With DFT (LDA), we obtain for titanium(III) nitride (TiN) a C44 of 177.9 GPa, a polycrystalline Poisson's ratio ν (Hill average) of 0.228, an aggregate compressional wave velocity V_P of 10.35 km s⁻¹, a speed of sound (shear waves, polycrystal) of 6.143 km s⁻¹ and a Debye temperature from elastic constants of 970.4 K. Experimentally, it has a C44 of 163 GPa (cubic), a Poisson's ratio of 0.22 (ceramic), a longitudinal speed of sound of 9.4 km/s (Brillouin scattering), a transverse speed of sound of 5.72 km/s (Brillouin scattering) and a Debye temperature of 650 K.
With DFT-PBEsol, we obtain for AlB2-type hafnium diboride (space group P6/mmm, no. 191) (+1.5% [0001] uniaxial strain) a density of electronic states g(E) within roughly 0.2 eV on either side of the Fermi level of 0.092 states/eV per atom, an E_strained − E_unstrained of 2.761 meV atom⁻¹ and an axial stress under uniaxial loading (tensile positive) of 6.204 GPa.
Calculations on 15R-ZnS (space group R3m) (+1% uniaxial strain along [1-100]) with Stillinger-Weber (force field) yield an E_strained − E_unstrained of 0.360 meV atom⁻¹ and an axial stress under uniaxial loading (tensile positive) of 0.593 GPa.
Calculations on silicon(IV) oxide (SiO2) (space group Fddd, no. 70) (+1% (001) biaxial strain, out-of-plane dimension fixed) with DFT-PBEsol yield a low-frequency dielectric constant of 4.5. In experiments on unstrained SiO2 (amorphous, quartz glass), the static permittivity is 3.8.
With EAM (force field), we obtain for Fe2Co3Pt (space group Cmmm, no. 65) (-2% [001] uniaxial strain) an E_strained − E_unstrained of 1.440 meV atom⁻¹ and an axial stress under uniaxial loading (tensile positive) of -2.025 GPa.
With DFT (LDA), we obtain for PbCd4S4Se (space group I-4m2) (-1.5% biaxial strain in the (100) plane) a mean atomic volume of 26.1 Å³ per atom.
Calculations on Ba2ZrSnO6 (space group Fm-3m) (+1.5% uniaxial strain along [111]) with HSE06@PBE yield a computed VBM–CBM gap of 5.46 eV. Experimentally, unstrained BaZr0.5Sn0.5O3 (alloy, Pm-3m) has a band gap of 4.2 eV (UV-vis diffuse reflectance at room temperature).
Calculations on a sheet of Mo2SSe3 (+2% uniaxial strain in its plane, at right angles to a shortest lattice vector) with DFT-PBE yield a computed VBM–CBM gap of 1.39 eV.
Calculations on Li7Sn2 (space group Cmmm, no. 65) (uniaxial ε_[010] = +1.5%, ε_⊥ = 0) with DFT-r2SCAN yield a mean distance to the closest neighbouring atom of 2.748 Å, a shortest center-to-vertex distance in the Sn coordination polyhedron of 2.822 Å and a longest Sn–neighbour distance in the first coordination sphere of 3.452 Å.
Calculations on AgBiF4 (space group Cmmm, no. 65) with DFT-PBEsol yield a lattice parameter along the a axis of 7.461 Å, a unit-cell parameter b of 7.816 Å, a length of lattice vector c of 3.714 Å, a crystallographic density D_x of 6.024 g/cc and a mean distance to the closest neighbouring atom of 2.281 Å.
With DFT-PBE, we obtain for CdSnSiGeO7 (space group P1, no. 1) (biaxial ε_∥ = -2%, (001) plane) a lattice parameter along the a axis of 4.715 Å, a unit-cell parameter b of 5.436 Å, a length of lattice vector c of 5.713 Å, a crystallographic density D_x of 5.273 g/cc, a mean distance to the closest neighbouring atom of 1.764 Å and a shortest center-to-vertex distance in the O coordination polyhedron of 1.615 Å.
With DFT-PBEsol, we obtain for TiTaNbN3 (space group Imm2, no. 44) (biaxial ε_∥ = +1.2%, (010) plane) a density of electronic states g(E) within roughly 0.2 eV on either side of the Fermi level of 0.429 states/eV per atom, an E_strained − E_unstrained of 6.515 meV atom⁻¹ and a mean in-plane normal stress in the tension-positive convention of 8.461 GPa.
With DFT-PBEsol, we obtain for barium fluorohydride (BaHF) (space group F-43m, no. 216) a G_H of 23.44 GPa, a Young's modulus (Voigt–Reuss–Hill average) of 60.02 GPa, a C11 of 73.12 GPa, a C12 of 31.84 GPa and a C44 of 25.51 GPa.
With r2SCAN+D3(BJ), we obtain for ordered ZnTe0.25Se0.75 (space group P-43m, no. 215) (at p = 2 GPa) an electron band mass of 0.14 m_e.
With GLLB-SC, we obtain for ordered AlAs0.25Sb0.75 (space group Cm, no. 8) (biaxial ε_∥ = +1.5%, (010) plane) a hole conductivity effective mass (directional harmonic mean) of 0.224 m_e.
With HSE06@PBE, we obtain for KMgHBr2 (space group Pmmm, no. 47) a computed VBM–CBM gap of 5.25 eV.
With DFT-PBE, we obtain for Hf3Zr4Ge (space group Pmm2) a density of electronic states g(E) within roughly 0.2 eV on either side of the Fermi level of 0.996 states/eV per atom.
Calculations on Ca2In3As3 (space group P4mm, no. 99) with PET-OMat-S (machine-learned potential) yield a C44 of 17.26 GPa, a polycrystalline Poisson's ratio ν (Hill average) of 0.319, an aggregate compressional wave velocity V_P of 3.021 km s⁻¹, a speed of sound (shear waves, polycrystal) of 1.556 km s⁻¹ and a Debye temperature from elastic constants of 177.4 K.
Calculations on InGaPSb (space group Cm, no. 8) (-2.4% [001] uniaxial strain) with DFT-PBEsol yield a mean atomic volume of 26.6 Å³ per atom.
Calculations on Hf4VN3 (space group P6_3/mmc, no. 194) with DFT-PBEsol yield a magnetization M of 0.18 μ_B/atom.
With DFT (LDA), we obtain for CsRbPdBr5Cl (space group Imm2, no. 44) (remark: doubtful: it includes the strain energy of another functional's geometry) a heat of formation of -1.31 eV/atom.
With CHGNet 0.3.0+D3(BJ) (machine-learned potential), we obtain for matlockite-type bismuth(III) oxyiodide a G_H of 10.90 GPa, a Young's modulus (Voigt–Reuss–Hill average) of 29.74 GPa, a C11 of 65.22 GPa, a C12 of 38.02 GPa, a C13 of 25.91 GPa and a C33 of 38.76 GPa.
Calculations on Sr2TiNbO6 (space group P4/mmm, no. 123) (biaxial ε_∥ = -0.8%, (100) plane) with DFT-PBE yield a density of electronic states g(E) within roughly 0.2 eV on either side of the Fermi level of 0.201 states/eV per atom, an E_strained − E_unstrained of 1.926 meV atom⁻¹ and a mean in-plane normal stress in the tension-positive convention of -3.082 GPa.
Calculations on ordered ZnS0.5Se0.5 (space group P3m1, no. 156) with PET-OMat-S (machine-learned potential) yield a mean atomic volume of 21.9 Å³ per atom.
With DFT-PBEsol, we obtain for a two-dimensional (2D) nanosheet of hafnium silicon telluride (HfSiTe) (remark: without LO-TO splitting) a highest optical phonon frequency at Γ of 319 cm-1.
Calculations on TaWMo2Ge4Si4 (space group Imm2, no. 44) (at p = 20 GPa) with DFT-PBEsol yield a density of electronic states g(E) within roughly 0.4 eV on either side of the Fermi level of 0.264 states/eV per atom.
With DFT-PBE, we obtain for Ir2NiSi6 (space group Immm) a density of electronic states g(E) within roughly 0.2 eV on either side of the Fermi level of 0.253 states/eV per atom.
With DFT-PBEsol, we obtain for CaNb2O6 (space group R3) (on the lattice of PbNb2O6) an electron band mass of 2.79 m_e.
Calculations on ordered Si0.625Ge0.375 (space group P-43m, no. 215) (-0.75% [110] uniaxial strain) with GFN1-xTB (tight binding) yield an E_strained − E_unstrained of 0.454 meV atom⁻¹ and an axial stress under uniaxial loading (tensile positive) of -0.847 GPa.
With DFT-PBE, we obtain for zirconium(IV) silicate (ZrSiO4) (space group I4_1/amd, no. 141) (-1.5% [110] uniaxial strain) an E_strained − E_unstrained of 1.249 meV atom⁻¹ and an axial stress under uniaxial loading (tensile positive) of -2.200 GPa.
With DFT (LDA), we obtain for spinel CdY2Se4 (space group Fd-3m) a hole conductivity effective mass (directional harmonic mean) of 0.303 m_e.
Calculations on NbVN2 (space group Imm2) with rev-vdW-DF2 yield a density of electronic states g(E) within roughly 0.4 eV on either side of the Fermi level of 0.179 states/eV per atom.